Calculated properties

simple cubic Si, (111) plane strained biaxially by -1% | PET-OMAD-S (machine-learned potential) | volume per atom: 16 Å^3/atom; vs measured: unstrained Si (Fd-3m): volume 20.02 Å³/atom (diffraction)